First-principles data

Sc₂Ge₂Te₅ (P-3m1) / HSE06 hybrid DFT / computed band gap: 1.02 eV
InAl₃P₂As₂ (Pmm2) / GGA-PBE / computed band gap: 1.20 eV
Si2GeSn (Cm), +1% biaxial strain in the (001) plane / GGA-PBEsol / computed band gap: 0.00 eV
HfSiO₄ (F-43m) / HSE06@PBE / computed band gap: 6.41 eV [experiment: HfSiO4 (amorphous): band gap 6.0 eV]
LiLaBi2 (P4/nmm), +1.5% uniaxial strain along [110] / PW91 / computed band gap: 0.00 eV
YBO₃ (Pm-3m) / HSE06@PBE / computed band gap: 4.81 eV
InAlN2 (P3m1), -1% uniaxial strain along [0001] / HSE06@PBE / computed band gap: 2.14 eV [experiment: Al0.5In0.5N (alloy, wurtzite, P63mc): optical gap 2.56 eV (film, sputtered on sapphire, degenerate n-type 10^20-10^21 cm-3, Burstein-Moss shifted)]
As, freestanding sheet, uniaxially strained in-plane by +3%, normal to a shortest lattice vector / HSE06 hybrid DFT / computed band gap: 0.91 eV
CoO (Cmc2₁) / r2SCAN meta-GGA / computed band gap: 0.34 eV
HfNbRe₂ (C2/m) / GGA-PBE / computed band gap: 0.00 eV
cubic BaTiO3 (Pm-3m), at 4 GPa / HSE06 hybrid DFT / computed band gap: 3.33 eV [experiment: BaTiO3 (Pm-3m) at ambient pressure: band gap 3.41 eV (thermal gap from high-temperature equilibrium conductivity (above 600 C), conductivity minimum vs PO2)]
CuCrTiTe4 (Ima2) / GGA-PBEsol / computed band gap: 0.00 eV
hexagonal diamond Si (P6₃/mmc), ε_[0001] = +0.8%, uniaxial / GW (G0W0 from LDA) / computed band gap: 1.06 eV [experiment: unstrained Si (4-layer polytype, P63/mmc): band gap 1.2 eV (optical transmission)]
MgCd2SnO4 (Amm2), -2% uniaxial strain along [010] / LAK / computed band gap: 0.83 eV
monoclinic ZrO₂ (P2₁/c), ε_[010] = -0.75%, uniaxial / r2SCAN meta-GGA / computed band gap: 4.17 eV [experiment: unstrained ZrO2 (monoclinic, P21/c): band gap 5.83 eV (direct)]
YMn₂O₄ (R-3m) / r2SCAN+rVV10 / computed band gap: 0.00 eV